Calculated properties

Compound  Symmetry  Case  Method  Remark  Result  observed
tetragonal Al4CoNiW2  P4/mmm  -  LDA  doubtful: it includes the strain energy of another functional's geometry  formation energy -0.28 eV/atom  -
Y3Fe5O12  Ia-3d  -  PBEsol  doubtful  volume 11.2 Å³/atom  volume = 11.79 Å³/atom (diffraction)
orthorhombic Ag2BaS3SeSi  Cmm2  -  PBEsol  doubtful  mean electronic relative permittivity 7.054; long-wavelength refractive index (mean over directions) 2.656  -
rhombohedral AlLa2O6Sc  R-3  -  vdW-DF-cx  -  volume 12.0 Å³/atom  -
PuGe3  Pm-3m  -  LDA  not the ground state  density of states within about 0.4 eV of the Fermi level 1.429 states/eV per atom; largest spin moment on one atom 4.745 μB  -
trigonal Al2Cd2Te5  P-3m1  -  HSE06+D3(BJ)  doubtful: it includes the strain energy of another functional's geometry  formation energy -0.40 eV/atom  -
Ta4Mo3Ir  Pmmm  -  r2SCAN  -  volume 16.5 Å³/atom  -
tetragonal CoF4Rb2  I4/mmm  uniaxially strained by +2% along [110]  PET-OMat-S (machine-learned potential)  -  energy relative to the unstrained cell 1.252 meV/atom; uniaxial stress, positive in tension 1.107 GPa  -
triclinic C12H8Br2AgN4  P-1  in the unit cell of C12H8Br2CuN4  rVV10  doubtful: a missing or small moment may come from starting with too little spin, or none  density of states within about 0.4 eV of the Fermi level 0.104 states/eV per atom  -
trigonal Ag2KSe2Tl  P-3m1  -  GAM  -  elastic constant C33 25.55 GPa; elastic constant C44 8.57 GPa; Poisson's ratio (Hill average) 0.286; longitudinal speed of sound in a polycrystal 2.634 km/s; transverse speed of sound in a polycrystal 1.442 km/s; elastic Debye temperature 153.1 K  -
α-AuTi  -  uniaxially strained by +1.6% along [001], zero transverse strain  r2SCAN  -  density of states within about 0.2 eV of the Fermi level 0.496 states/eV per atom; mean Fermi velocity 4.230 10⁵ m/s; energy relative to the unstrained cell 2.287 meV/atom; uniaxial stress, positive in tension 3.097 GPa  -
La2Ir4GaGe3  P-4m2  -  SevenNet-0 (machine-learned potential)  without LO-TO splitting  highest zone-center phonon frequency 235 cm-1  -
monoclinic BePPbSb  Cc  -  HSE06  without LO-TO splitting  highest zone-center phonon frequency 586 cm-1  -
cubic H6Na3Re  Fm-3m  -  SCAN+rVV10  -  net magnetic moment 0.20 μB/atom  -
Ag2HgSiS4  Pmn21  -3% biaxial strain in the (001) plane  PBE0  -  calculated smallest direct gap 2.416 eV; median energy of the optical transitions 7.422 eV  -
tetragonal Au6MgTa  P4/mmm  under biaxial strain of -2.4% in the (100) plane  r2SCAN  -  volume 17.5 Å³/atom  -
hexagonal Hf3In3IrPd  P-6  under biaxial strain of -2% in the (11-20) plane  PBEsol  -  volume 19.1 Å³/atom  -
monoclinic C20H12N4S4  C2/c  -  vdW-DF2  -  volume 11.5 Å³/atom  volume = 11.37 Å³/atom (293 K, diffraction)
tetragonal Cl2F2KMn  P4/mmm  -  r2SCAN  -  formation energy -2.33 eV/atom  -
tetragonal RhRuTi4  P4/mmm  -  MS2  -  reflectance at 589 nm 59.33 %; refractive index at 589 nm 4.118; extinction coefficient at 589 nm 3.783; refractive index at 193 nm 0.985; extinction coefficient at 193 nm 2.534  -
triclinic BaO5SrY2  P-1  under biaxial strain of +1.5% in the (001) plane  r2SCAN  -  volume 17.0 Å³/atom  -
tetragonal AlGeO6Ta  P42nm  uniaxially strained by +3% along [001]  HSE06  -  calculated band gap 3.55 eV  -
monoclinic AgAlO8S2  C2/m  -  r2SCAN  -  median energy of the optical transitions 12.87 eV  -
Si3Ge4  C2/m  -  SCAN  -  calculated smallest direct gap 1.183 eV  -
orthorhombic CrN5Nb3Ti  Imm2  -  HSE06  -  net magnetic moment 0.27 μB/atom  -
ScAlTa2O8  P2  -  MACE-MPA-0 (machine-learned potential)  without LO-TO splitting  highest zone-center phonon frequency 806 cm-1  -
monoclinic SbSc3Se2Te4  Pm  -  MACE-MPA-0+D3(BJ) (machine-learned potential)  -  shear modulus (Hill average) 20.69 GPa; Young's modulus (Hill average) 49.26 GPa; Poisson's ratio (Hill average) 0.191; longitudinal speed of sound in a polycrystal 3.105 km/s; transverse speed of sound in a polycrystal 1.919 km/s; elastic Debye temperature 209.2 K  -
tetragonal ordered In0.5Al0.5P  P-4m2  uniaxially strained by +3% along [001], zero transverse strain  PBEsol  -  static dielectric constant 12.5  -
cubic HfMn4W  F-43m  -  r2SCAN  -  density 12.50 g/cm³; mean distance to the nearest neighbour 2.518 Å; lattice constant a 6.763 Å; mean distance from the Hf site to its 16 nearest neighbours 2.834 Å  -
tetragonal Co2Fe2MnPd  P4mm  -  PBEsol  doubtful: it relaxed to a cell whose proportions differ from the given one's by over 8%  density of states within about 0.2 eV of the Fermi level 0.641 states/eV per atom; spin polarisation near the Fermi level -26.04 %; shear modulus (Hill average) 84.75 GPa; Young's modulus (Hill average) 222.0 GPa; elastic constant C11 293.7 GPa; elastic constant C12 105.3 GPa  -
cubic In2O4Pb  Fd-3m  -  HSE06  -  calculated band gap 3.14 eV  -
monoclinic NiO4PbRb2  P2/m  -  HSE06  doubtful  hole mass (harmonic mean over directions) 1.438 m_e  -